{"formula": "tetragonal Heusler Rh₂CoSb", "xc": "r2SCAN", "max. atomic moment [μ_B]": 1.98, "μ0M [T]": 0.44, "magnitude of the spin polarization at the Fermi level [%]": 5, "energy change from FM to the most stable non-FM ordering [meV per magnetic atom]": 85, "experiment": "ordered moment = 2.24 μB (tetragonal D022 Heusler, single crystal, for Co, 10 K, single-crystal neutron diffraction), saturation moment per atom = 0.65 μB (tetragonal D0_22 Heusler, single crystal, 2 K, magnetometry)"}
{"formula": "Pb₂FeVO₆", "sg": "I4mm", "xc": "r2SCAN+U", "max. atomic moment [μ_B]": 3.70, "μ0M [T]": 0.00, "energy change from FM to the most stable non-FM ordering [meV per magnetic atom]": -13.1}
{"formula": "VFe₂", "sg": "I4/mmm", "xc": "r2SCAN", "max. atomic moment [μ_B]": 2.64, "μ0M [T]": 1.07, "magnitude of the spin polarization at the Fermi level [%]": 6}
{"formula": "RuVO₅", "sg": "Imma", "xc": "r2SCAN+U", "max. atomic moment [μ_B]": 0.89, "μ0M [T]": 0.00, "energy change from FM to the most stable non-FM ordering [meV per magnetic atom]": -83}
{"formula": "Cu₂TiTe₂", "sg": "P3̄m1", "xc": "PBE", "max. atomic moment [μ_B]": 1.38, "μ0M [T]": 0.00, "magnitude of the spin polarization at the Fermi level [%]": 0.0, "energy change from FM to the most stable non-FM ordering [meV per magnetic atom]": -29}
{"formula": "EuYClF₄", "sg": "P4/nmm", "xc": "r2SCAN", "remark": "the magnetic order is undecided", "max. atomic moment [μ_B]": 6.77, "μ0M [T]": 0.67, "energy change from FM to the most stable non-FM ordering [meV per magnetic atom]": 0.0}
{"formula": "FeF4", "sg": "Cmmm", "xc": "r2SCAN", "max. atomic moment [μ_B]": 3.04, "μ0M [T]": 0.71, "energy change from FM to the most stable non-FM ordering [meV per magnetic atom]": 0.0}
{"formula": "LiEuCl₃", "sg": "Cmcm", "xc": "r2SCAN", "remark": "the magnetic order is undecided", "max. atomic moment [μ_B]": 6.88, "μ0M [T]": 0.74, "energy change from FM to the most stable non-FM ordering [meV per magnetic atom]": 0.0}
{"formula": "Ba₂TiReO₆", "sg": "Fm3̄m", "xc": "HSE06", "max. atomic moment [μ_B]": 1.37, "μ0M [T]": 0.00, "energy change from FM to the most stable non-FM ordering [meV per magnetic atom]": -117}
{"formula": "Ag₅Pb₂O₆", "sg": "P1", "xc": "r2SCAN", "max. atomic moment [μ_B]": 0.32, "μ0M [T]": 0.00, "energy change from FM to the most stable non-FM ordering [meV per magnetic atom]": -14.9}
{"formula": "Ba₂NiOsO₆", "sg": "Fm3̄m", "xc": "r2SCAN+U", "max. atomic moment [μ_B]": 1.75, "μ0M [T]": 0.36, "magnitude of the spin polarization at the Fermi level [%]": 100, "experiment": "ordered moment = 2.13 μB (for Ni, 5 K, neutron powder diffraction in 45 kOe); Ba2NiOsO6 (P-3m1): saturation moment per atom = 0.071 μB (powder, 5 K, SQUID isothermal magnetization)"}
{"formula": "Fe3VO6", "sg": "Pna21", "xc": "r2SCAN+U", "max. atomic moment [μ_B]": 3.90, "energy change from FM to the most stable non-FM ordering [meV per magnetic atom]": -178.9}
{"formula": "CuMnBr4", "sg": "P-1", "xc": "r2SCAN+U+rVV10", "max. atomic moment [μ_B]": 4.50, "μ0M [T]": 0.32, "energy change from FM to the most stable non-FM ordering [meV per magnetic atom]": 17.2}
{"formula": "GdMg₈Ru", "sg": "P4/mmm", "xc": "PBE", "max. atomic moment [μ_B]": 6.98, "μ0M [T]": 0.37, "magnitude of the spin polarization at the Fermi level [%]": 0.0, "energy change from FM to the most stable non-FM ordering [meV per magnetic atom]": 0.0}
{"formula": "CuNiO₂", "sg": "P4/mmm", "xc": "r2SCAN+U", "max. atomic moment [μ_B]": 1.67, "μ0M [T]": 0.00, "magnitude of the spin polarization at the Fermi level [%]": 0.0, "energy change from FM to the most stable non-FM ordering [meV per magnetic atom]": -72}
{"formula": "Ag₆Mg₂Ni₃O₈", "sg": "P2/m", "xc": "r2SCAN", "remark": "the magnetic order is undecided", "max. atomic moment [μ_B]": 1.64, "μ0M [T]": 0.00, "magnitude of the spin polarization at the Fermi level [%]": 0.0, "energy change from FM to the most stable non-FM ordering [meV per magnetic atom]": -1}